DFT results

[LAK] CuSiBiS in R3m: mh* (harmonic average over directions) = 0.192 m0, median of the energy distribution of optical transitions = 3.342 eV
[HSE06] mercury cadmium sulfide (Hg3Cd2S5) in R3m: density ρ = 6.336 g/cm3, mean nearest-neighbor separation = 2.560 Å, lattice parameter a = 4.183 Å, unit cell dimension c = 51.22 Å, mean Cd-site bond distance (CN = 4) = 2.555 Å
[HSE06] YbFO orthoferrite: maximum atom-resolved spin moment = 3.964 Bohr magnetons
[MS2] intermetallic LuPt2Ni in P4/mmm: magnetic moment = 0.15 μB/atom
[HSE06] intermetallic MoNi7 in P-6m2, biaxially strained by +1% in the (0001) plane, cell otherwise fixed: N(E) within ~0.2 eV of EF = 0.550 states/eV per atom, E_strain = 3.581 meV per atom, mean biaxial stress (tension positive) = 5.071 GPa
[PBEsol] intermetallic Cr5Ir in P4/mmm, biaxially strained by +3% in the (001) plane (remark: doubtful): E_strain = 22.61 meV per atom, mean biaxial stress (tension positive) = 9.662 GPa
[HSE12s] lanthanum hafnium niobium oxide (LaHfNbO6) in P312: effective mass of electrons = 1.50 m0
[HSE06] intermetallic TaNbPd in P4/nmm (remark: doubtful: it includes the strain energy of another functional's geometry): formation energy = -0.35 eV atom⁻¹
[r2SCAN+rVV10] Ta2PdTe5Se in Cm: density ρ = 8.146 g/cm3, mean nearest-neighbor separation = 2.666 Å, lattice parameter a = 13.66 Å, lattice constant b = 3.561 Å, unit cell dimension c = 11.21 Å, lattice parameter β (conventional cell) = 117.6 degrees
[rVV10] C12H4F4Cl2Se2 in P-1, uniaxial strain ∥ [010]: -1.5%, transverse dimensions constant (remark: doubtful): effective mass of electrons = 5.27 m0
[HSE06] Ni2Nb2Si3Ge in P4mm, on the lattice of Ni2Mo2Si3Ge: N(E) within ~0.2 eV of EF = 0.466 states/eV per atom
[PBEsol] zirconium oxide (Zr3O) in R-3c, biaxially strained by +3% in the (11-20) plane: volume = 17.9 Å³/atom [experiment: unstrained Zr3O (R-3c): volume = 17.83 Å³/atom (diffraction)]